First-principles data

crystal, symmetry, case, theory, result, measured
InAlPAs, Pm, "substitutional Ge on the As site (site 2 of 3), 1/6 substitution", PBE, lattice constant a 5.815 Å; length of lattice vector b 4.134 Å; c-axis lattice parameter 12.42 Å; average of the 4 shortest interatomic distances from the doping site 2.557 Å; change in average atomic volume 0.352 %, -
GeSi2N4, P21/m, "C substituting for N (site 2 of 4), 1 in 16", LDA, lattice constant a 7.745 Å; length of lattice vector b 2.969 Å; c-axis lattice parameter 7.766 Å; average of the 3 shortest interatomic distances from the doping site 1.804 Å; change in average atomic volume 1.318 %, -
MgCdZnO3, Cm, "substitutional In on the Zn site, 1/6 substitution", PBEsol, lattice constant a 11.15 Å; length of lattice vector b 3.334 Å; c-axis lattice parameter 4.761 Å; average of the 4 shortest interatomic distances from the doping site 2.081 Å; change in average atomic volume 2.151 %, -
NbCoTe2, P2_1/c, -, PBE+D3(BJ), lattice constant a 8.051 Å; length of lattice vector b 6.230 Å; c-axis lattice parameter 7.692 Å; density 7.957 g/cm³; mean nearest-neighbour distance 2.538 Å; lattice angle β of the conventional cell 118.3 °, "a = 8.161, b = 6.298, c = 7.852 Å (powder X-ray diffraction, on the paper's own axes)"
VSSe, P3m1, "substitutional Br on the Se site (site 3 of 4), 8.33% Br substitution", PBE+D3(BJ), lattice constant a 3.211 Å; c-axis lattice parameter 24.02 Å; average of the 3 shortest interatomic distances from the doping site 2.535 Å; change in average atomic volume 0.375 %, -
gallium phosphide, I-4m2, biaxially strained by +2.4% in the (001) plane, PBEsol, lattice constant a 3.936 Å; c-axis lattice parameter 5.317 Å, -
HfSn2S6, C2/m, -, PBE+D3(BJ), lattice constant a 13.16 Å; length of lattice vector b 3.639 Å; c-axis lattice parameter 8.686 Å; density 5.008 g/cm³; mean nearest-neighbour distance 2.559 Å; lattice angle β of the conventional cell 104.2 °, -
zinc germanium nitride, P3m1, "substitutional C on the N site (next to 1 Ge and 3 Zn), 1/18 substitution", PBE, lattice constant a 3.211 Å; c-axis lattice parameter 5.382 Å; average of the 4 shortest interatomic distances from the doping site 1.942 Å; change in average atomic volume 0.284 %, -
aluminum oxide, R-3, -, PBEsol, lattice constant a 4.814 Å; c-axis lattice parameter 13.45 Å; density 3.764 g/cm³; mean nearest-neighbour distance 1.853 Å; shortest interatomic contact 1.837 Å, "Al2O3 (corundum, R-3c): density 4 g/cm³ (298 K)"
1T-HfSe2, P-3m1, "Lu substituting for Hf, 1 in 9", PBE+D3(BJ), lattice constant a 3.738 Å; c-axis lattice parameter 6.032 Å; average of the 6 shortest interatomic distances from the doping site 2.754 Å; change in average atomic volume 0.118 %, -
GeSi9, Cm, "P substituting for Si (site 3 of 9), 1 in 27", r²SCAN, lattice constant a 6.701 Å; length of lattice vector b 3.853 Å; c-axis lattice parameter 15.81 Å; average of the 4 shortest interatomic distances from the doping site 2.371 Å; change in average atomic volume -0.659 %, -
CoNi3Si8, Pm-3m, "substitutional Pt on the Ni site, 1/6 substitution", PBE, lattice constant a 5.461 Å; average of the 8 shortest interatomic distances from the doping site 2.461 Å; change in average atomic volume 3.079 %, -